First-principles data

Compound & Space group & System & Functional & Remark & Bulk modulus K [GPa] & experimental value \\
\hline
KLiMnS2 & I-4m2 & - & PET-OMat-S (machine-learned potential) & not the ground state & 28 & - \\
GaCu2InO4 & P-3m1 & - & DFT-PBE & - & 130 & - \\
Cd4Hg2S3Se3 & P3m1 & - & Stillinger-Weber (force field) & - & 58 & - \\
Zr6PtGa2 & P-62m & - & SevenNet-0 (machine-learned potential) & - & 101 & - \\
Mg2Zn3S4Se & R3m & - & DFT-PBEsol & - & 66 & - \\
Ta6CN2 & P312 & - & PET-OMAD-S (machine-learned potential) & - & 264 & - \\
Al2PAs & F-43m & - & DFT-r2SCAN & - & 83 & - \\
BaSnTi2O6 & Pmm2 & - & DFT-PBEsol & - & 75 & - \\
rocksalt tin(II) selenide & - & - & PET-MAD-S 1.6 (machine-learned potential) & - & 50 & SnSe (alpha-SnSe, GeS type, orthorhombic Pnma): bulk modulus 31.1 GPa (synchrotron powder XRD in DAC) \\
InGaS2 & P-6m2 & - & PBE+D3(BJ) & - & 32 & - \\
NaLiW2O4 & C2/m & - & PET-OMat-S (machine-learned potential) & - & 101 & - \\
Hg6S5Se & P3m1 & - & Stillinger-Weber (force field) & - & 65 & - \\
rock-salt AlAs & Fm-3m & - & DFT-r2SCAN & - & 91 & AlAs (zincblende, F-43m): bulk modulus 74 GPa \\
HfZrGe2O8 & I-4m2 & - & DFT-PBE & - & 194 & - \\
fcc La & Fm-3m & - & DFT-PBEsol & - & 28 & bulk modulus 24.8 GPa (fcc) \\
Ga2Al3Sb2As3 & Cm & - & PET-OMat-S (machine-learned potential) & - & 56 & - \\
rocksalt aluminium nitride & - & - & SevenNet-l3i5 (machine-learned potential) & - & 269 & bulk modulus 295 GPa (powder, diamond anvil cell equation of state) \\
Al2SnO5 & Pnma & - & rigid-ion Morse (force field) & - & 143 & - \\
Ba2ZrTiO6 & Fm-3m & - & DFT-PBE & - & 157 & - \\
rocksalt boron nitride & - & - & DFT (LDA) & - & 416 & BN (cubic, F-43m): bulk modulus 369 GPa \\
HgZnSTe & R3m & - & DFT-PBE & - & 47 & - \\
NiSi (nickel monosilicide) & P2_13 & fixed RuSi cell & DFT-PBE & - & 39 & unstrained NiSi (P213): bulk modulus 161 GPa (powder, diamond anvil cell XRD at room temperature) \\
ScAlAs2 & R3m & - & PET-OMat-S (machine-learned potential) & - & 57 & - \\
m-hafnium dioxide & - & - & MACE-MPA-0+D3(BJ) (machine-learned potential) & - & 195 & bulk modulus 195 GPa (X-ray diffraction under pressure) \\